First-principles data

Calculations on Ga<sub>2</sub>Te<sub>2</sub>ClI (No. 10) with PBE+D3(BJ) yield a hole mass (harmonic mean over directions) of 0.690 m_e. With r2SCAN+D3(BJ)+SOC, we obtain for InGaSe<sub>2</sub> (No. 164) (remark: doubtful: it includes the strain energy of another functional's geometry) a formation energy of -0.64 eV/atom. With GGA-PBEsol, we obtain for TaTiSi<sub>2</sub>(010) (No. 26) (14.9 Å thick film) a mean distance to the nearest neighbour of 2.463 Å, a distance between the film's outermost nuclei of 14.06 Å and a shortest distance between two atoms of 2.366 Å. With r²SCAN, we obtain for O3-type NaCrS<sub>2</sub> a lattice constant a of 3.578 Å, a lattice constant c of 19.34 Å, a density of 3.233 g/cm³, a mean distance to the nearest neighbour of 2.535 Å and a shortest distance between two atoms of 2.437 Å. As measured, it has a = 3.527, c = 19.351 Å (powder, synchrotron X-ray diffraction) and a density of 3.3 g/cm³ (caswellsilverite, calculated from cell, X-ray). With RPBE, we obtain for Ta2MoN3 (R32) a formation energy of -0.71 eV/atom. Calculations on Na<sub>5</sub>LiC<sub>6</sub>(010) (No. 44) (6.1 Å thick film) with LDA (remark: doubtful: it includes the strain energy of another functional's geometry) yield a surface energy of 0.47 J/m2. With PBE0@PBE, we obtain for an ultrathin sheet of BiSbTe<sub>3</sub> (No. 11) (1 monolayer) a computed band gap of 1.86 eV. With PW91, we obtain for a thin film exposing the (110) face of TaNbC<sub>2</sub> (roughly 11 Å in thickness, a {100} face of the cubic parent, outermost niobium substituted with tungsten) a work function of 3.75 eV. Calculations on Ga<sub>Si</sub> (site 2 of 3) in Ge<sub>3</sub>Si<sub>3</sub>N<sub>8</sub> (No. 6) (on 1 of 6 sublattice sites) with HSE (remark: doubtful) yield a net spin moment of the cell of 1 μB. Calculations on FeTaS<sub>4</sub> (No. 187) with r²SCAN yield a density of states within about 0.4 eV of the Fermi level of 0.519 states/eV per atom, a spin polarisation near the Fermi level of 1.58 % and a largest spin moment on one atom of 2.179 μB. With HSE06@PBE, we obtain for Cs<sub>3</sub>HBr<sub>2</sub>(11-20) (No. 187) (7.3 Å thick film) an ionization potential of 4.19 eV. Calculations on Hf<sub>3</sub>S<sub>4</sub> (No. 12) with GGA-PBE yield a density of states within about 0.2 eV of the Fermi level of 0.349 states/eV per atom. With LDA, we obtain for WC-type MoP(11-20) (6.4 Å thick film) a mean distance to the nearest neighbour of 2.377 Å, a distance between the film's outermost nuclei of 5.005 Å and a shortest distance between two atoms of 2.346 Å. Calculations on InGaSeTe (No. 160) with PET-MAD-S 1.6+D3(BJ) (machine-learned potential) yield a bulk modulus of 27 GPa. With LDA, we obtain for neutral V<sub>Se</sub> in a sheet of Al<sub>2</sub>SeS (36-atom simulation cell) (remark: doubtful) an ionization potential of 5.90 eV. Calculations on TaMo<sub>2</sub>(001) (No. 63) (4.5 Å thick film) with GGA-PBEsol yield a work function of 4.52 eV. Calculations on La<sub>Th</sub> in ThAu<sub>2</sub>Al<sub>2</sub> (No. 129) (10% La substitution) with r2SCAN+D3(BJ)-ATM yield a density of states within about 0.4 eV of the Fermi level of 0.413 states/eV per atom. Calculations on Si<sub>4</sub>GeC<sub>3</sub> (No. 215) with GGA-PBEsol yield a transverse speed of sound in a polycrystal of 5.370 km/s and an elastic Debye temperature of 759.8 K. Calculations on an ultrathin sheet of WMoTe<sub>4</sub> (No. 31) (layer count 2) with rev-vdW-DF2 yield a density of states within about 0.2 eV of the Fermi level of 0.191 states/eV per atom. With GGA-PBEsol, we obtain for W<sub>2</sub>MoSi<sub>4</sub>Ge<sub>2</sub>(001) (No. 5) (20.1 Å thick film) a work function of 4.47 eV. With mBJ, we obtain for ZnCdAl4Se8 (C2) (remark: doubtful) a hole mass (harmonic mean over directions) of 0.722 m_e. With GGA-PBE, we obtain for Ag<sub>Cd</sub> in hcp Cd (No. 194) (2.78% Ag doping, +2% biaxial strain in the (0001) plane) a lattice constant a of 3.096 Å, a lattice constant c of 5.732 Å, a mean distance from the doped site to its 12 nearest neighbours of 3.175 Å and a change in volume per atom of 3.089 %. Calculations on Fe3W (Fm-3m) with EAM (force field) yield a bulk modulus of 247 GPa. With GGA-PBE, we obtain for BaSrCuO<sub>2</sub>Br(11-20) (No. 160) (8.2 Å thick film) an ionization potential of 3.17 eV. Calculations on the (010) surface of GaAlN2 (Pmc21) (11.0 Å film) with HSE06@PBE yield an electron affinity of 3.28 eV. Calculations on neutral V<sub>Te</sub> (6-fold site) in a sheet of Bi<sub>2</sub>Te<sub>3</sub> (35-atom simulation cell) with GGA-PBEsol yield a height between the outermost atoms of 7.501 Å, a mean outward shift of the defect site's first shell of neighbours of -0.135 Å and a largest shift of a host atom of 0.146 Å. With GGA-PBEsol, we obtain for Sb<sub>4</sub>AsPS<sub>4</sub> (No. 8) a formation energy of -0.18 eV/atom. With GGA-PBEsol, we obtain for the (11-20) surface of NaSn2As2 (R-3m) (4.1 Å film) (remark: doubtful: it includes the strain energy of another functional's geometry) a surface energy of 0.56 J/m2. With r²SCAN, we obtain for cubic BaCl<sub>2</sub>(111) (No. 225) (12.8 Å thick film) a surface energy of 0.22 J/m2. Calculations on chalcopyrite MgSiAs<sub>2</sub>(110) (8.4 Å thick film) with r2SCAN+rVV10 (remark: doubtful: it includes the strain energy of another functional's geometry) yield a surface energy of 0.85 J/m2. With r²SCAN, we obtain for Ag substituting for Ni in CoNiSn4 (P4/mmm) (1 in 4) a density of states within about 0.4 eV of the Fermi level of 0.382 states/eV per atom. Calculations on Hg<sub>3</sub>SSeBr<sub>2</sub> (No. 5) with GGA-PBE yield a formation energy of -0.39 eV/atom.